WS2, sheet, +1% biaxial strain in its plane
functional: PBE
lowest ω_opt(Γ) (< 0 if imaginary): 278.6 cm⁻¹

YGaAl2N4 in P3m1, -3% uniaxial strain along [0001]
functional: PBE
mean lateral strain ε_lat: 0.869 %

KAgGeF6 in F-43m, on the lattice of KAgSiF6
functional: PBE
lowest ω_opt(Γ) (< 0 if imaginary): -67.95 cm⁻¹
mean electronic dielectric constant ε_∞: 2.311
zero-frequency electronic refractive index (directional average): 1.520
extraordinary minus ordinary refractive index: 0.000

Cs2PbSnBr6 in Fm-3m, -0.8% uniaxial strain along [001]
functional: r2SCAN
density ρ: 4.397 g/cm³
average nearest-neighbor distance: 3.155 Å
shortest Cs nearest-neighbour distance: 4.145 Å
maximum first-shell Cs–neighbour separation r_max: 4.164 Å
mean lateral strain ε_lat: 0.104 %

KNaSe in P4/nmm
functional: PBEsol
hole effective mass m_h* harmonically averaged over directions: 2.450 mₑ
G_H: 10.89 GPa
E_Hill: 27.81 GPa
elastic modulus C11: 34.78 GPa
elastic modulus C12: 14.75 GPa

ScIn2GaO6 in R3
functional: HSE06
calculated direct band gap: 3.789 eV

ScPb2NbO6 in Pmm2, -1.5% biaxial strain in the (010) plane
functional: PBE
maximum first-shell Sc–neighbour separation r_max: 2.175 Å
out-of-plane strain normal to (010): 1.082 %

cubic spinel nickel cobaltite
functional: r2SCAN
formation energy from the elements: -1.2 eV/atom

HfGeSi2O8 in C2
functional: r2SCAN
remark: doubtful
average distance from the Hf site to its 4 nearest neighbors: 1.932 Å

BiTe in Fm-3m
functional: revTPSS
remark: doubtful
density of states N(E) averaged over approximately E_F ± 0.2 eV: 0.828 states/eV per atom
avg. Fermi velocity v_F: 11.45 10⁵ m/s

molybdenum(VI) oxide in Pm-3m
functional: LDA
speed of sound (longitudinal, polycrystalline): 9.433 km s⁻¹
speed of sound (shear waves, polycrystal): 5.186 km s⁻¹
θ_D from elastic constants: 725.8 K
expt.: MoO3 (Pnma): Debye temperature = 340 K (calorimetric, specific heat)

MgCdO2 in P3m1
functional: HSEsol
calculated band gap: 2.2 eV

SnSiO4 in Pnc2
functional: r2SCAN
unit-cell edge length a: 4.827 Å
lattice parameter b: 4.479 Å
unit cell dimension c: 5.447 Å
density ρ: 5.944 g/cm³
average nearest-neighbor distance: 1.777 Å

Hf3P4 in I-43d
functional: MS2
calculated band gap: 0.0 eV

Mg3CuO4 in Pm-3m
functional: PBE
calculated band gap: 0.0 eV

SnSSe in P2/m, +2% uniaxial strain along [001]
functional: MACE-MPA-0+D3(BJ) (machine-learned potential)
lowest ω_opt(Γ) (< 0 if imaginary): 63.62 cm⁻¹

Ni3Au3Sn2 in Pm
functional: r2SCAN
density of states N(E) averaged over approximately E_F ± 0.2 eV: 0.453 states/eV per atom

Ba2SnRuO6 in C2/m
functional: PBEsol
highest spin moment of any atom: 1.242 μ_B

B2 ruthenium aluminide
functional: PET-OMAD-S (machine-learned potential)
mean atomic volume: 13 Å³/atom
expt.: volume = 13.39 Å³/atom (diffraction)

Fe2CoNi in P-6m2, +2% biaxial strain in the (11-20) plane
functional: MS2
net magnetization: 1.9 μB per atom

stannite-type copper zinc silicon selenide
functional: PBEsol0
calculated band gap: 2.3 eV
expt.: Cu2ZnSiSe4 (wurtz-stannite, Pmn21): band gap = 2.2 eV (300 K, indirect)

MgSnO3 in R-3, R-3 order with 38% unlike pairs
functional: PBE
remark: doubtful: it includes the strain energy of another functional's geometry
energy relative to the R-3 ordering with 25% unlike pairs: 56.35 meV/atom

calcio-olivine (C2S), -3% biaxial strain in the (001) plane
functional: HSE06@PBE
calculated band gap: 6.1 eV

LaTa3O9 in C2/m, +0.8% uniaxial strain along [001]
functional: PBEsol
remark: doubtful
hole effective mass m_h* harmonically averaged over directions: 1.633 mₑ